First-principles data

Formula & Symmetry & System & Functional & Remark & Result & observed \\
\hline
RuCoPtSi6 & P3m1 & - & PET-OMat-S (machine-learned potential) & - & bulk modulus B_0 157 GPa & - \\
tungsten aluminum nitride (WAlN2) & P3m1 & +2.4% biaxial strain in the (0001) plane & DFT (PBEsol) & - & average volume per atom 11.4 Å^3/atom & - \\
layered lithium cobalt dioxide & R-3m & +3% biaxial strain in the (0001) plane & DFT-LDA & - & calculated minimum direct band gap 0.818 eV & - \\
rubidium hydroxide & Cmcm & -2% biaxial strain in the (001) plane & DFT (PBE) & - & a-axis lattice constant 4.135 angstrom; lattice parameter b 12.21 angstrom; c lattice constant 4.260 angstrom; crystallographic density D_x 3.165 g cm⁻³; mean distance to the closest neighbouring atom 1.571 angstrom; shortest Rb–X distance (X in the first shell) 2.766 angstrom & unstrained RbOH (B33, Cmcm): density = 3.203 g/cm³ \\
ordered CdS0.75Te0.25 & P3m1 & -3.6% biaxial strain in the (0001) plane, other dimensions held & Stillinger-Weber (force field) & - & strain energy 34.16 meV per atom; direction-averaged in-plane stress σ_ip (positive for tension) -6.328 GPa & - \\
ZrSn3S7Se & - & sheet & DFT (PBE) & - & ionization potential (IP) 6.52 eV & - \\
TiVSi4 & Amm2 & +1.5% uniaxial strain along [001] & DFT (PBE) & - & longest Si bond length in the first coordination shell 3.075 angstrom; avg. transverse strain ε_T -0.297 % & - \\
InN & F-43m & -0.8% biaxial strain in the (001) plane & DFT (PBEsol) & - & crystallographic density D_x 6.967 g cm⁻³; mean distance to the closest neighbouring atom 2.153 angstrom; shortest N–X distance (X in the first shell) 2.153 angstrom; longest N bond length in the first coordination shell 2.153 angstrom; lattice strain Δd/d_0 of the (001) planes 1.077 % & unstrained InN (cubic, F-43m): density = 6.97 g/cm³ (X-ray) \\
CsGeI2Br & P4/mmm & - & RPBE & doubtful: it includes the strain energy of another functional's geometry & enthalpy of formation -0.91 eV per atom & - \\
magnesium cadmium zinc sulfide (Mg2CdZnS4) & P4mm & - & RPBE+D3+U & - & electron band mass 0.32 mₑ & - \\
ordered Ge0.1Si0.9 & Cm & at 1.5 GPa & GFN1-xTB (tight binding) & - & average volume per atom 21.8 Å^3/atom & - \\
chromium aluminum hafnium nitride (CrAlHfN3) & I4mm & - & SCAN & doubtful: the cell isn't fully relaxed & N(E) within ~0.2 eV of E_F 0.171 states/eV per atom; degree of spin polarisation around E_F -42.73 %; largest local magnetic moment (spin contribution) 0.519 μ_B & - \\
lanthanum tin oxide (La2SnO4) & I4/mmm & - & SevenNet-l3i5 (machine-learned potential) & - & average volume per atom 17.8 Å^3/atom & - \\
ZnGaAl & R-3m & - & DFT (PBEsol) & - & enthalpy of formation 0.04 eV per atom & - \\
hafnium zirconium titanium oxide (HfZrTi2O8) & C222 & +1.5% biaxial strain in the (001) plane, other dimensions held & PET-OMat-S (machine-learned potential) & - & strain energy 6.673 meV per atom; direction-averaged in-plane stress σ_ip (positive for tension) 5.311 GPa & - \\
ordered PbS0.5Se0.5 & P4/mmm & - & r2SCAN meta-GGA & - & average volume per atom 27.9 Å^3/atom & - \\
LaBi2O4Cl & P4/mmm & +0.75% shear strain between [110] and [001] & r2SCAN meta-GGA & - & orientationally averaged effective hole mass (harmonic average) 1.043 mₑ; strain energy 0.039 meV per atom; shear stress τ 0.098 GPa & - \\
ditantalum pentoxide & Pmm2 & -0.5% uniaxial strain along [100] & DFT (PBE) & - & calculated minimum direct band gap 2.690 eV & unstrained Ta2O5 (Amm2): band gap = 4.0 eV (powder, diffuse reflectance) \\
rock-salt InSb & Fm-3m & +1% uniaxial strain along [111], other dimensions held & DFT (PBEsol) & - & calculated band gap 0.00 eV & unstrained InSb (zincblende, F-43m): band gap = 0.17 eV (300 K) \\
RbWP2F & P4/mmm & - & DFT (PBEsol) & - & N(E) within ~0.2 eV of E_F 0.534 states/eV per atom & - \\
zirconium niobium nitride (ZrNb7N8) & Pmmm & - & PET-OMAD-S (machine-learned potential) & - & enthalpy of formation -1.28 eV per atom & - \\
beta-trisilicon tetranitride & P63/m & +2% biaxial strain in the (11-20) plane & PET-OMAD-S+D3(BJ) (machine-learned potential) & - & average volume per atom 10.6 Å^3/atom & unstrained Si3N4 (P63/m): volume = 10.39 Å³/atom (150 K, diffraction) \\
indium gallium aluminum oxide (InGaAl2O6) & Cm & +0.75% biaxial strain in the (010) plane & DFT (PBEsol) & - & a-axis lattice constant 12.41 angstrom; lattice parameter b 3.055 angstrom; c lattice constant 5.938 angstrom; crystallographic density D_x 5.069 g cm⁻³; mean distance to the closest neighbouring atom 1.856 angstrom; shortest Al–X distance (X in the first shell) 1.771 angstrom & - \\
Pt3NiGe2Si2 & Pm & - & PET-OMat-S (machine-learned potential) & - & bulk modulus B_0 154 GPa & - \\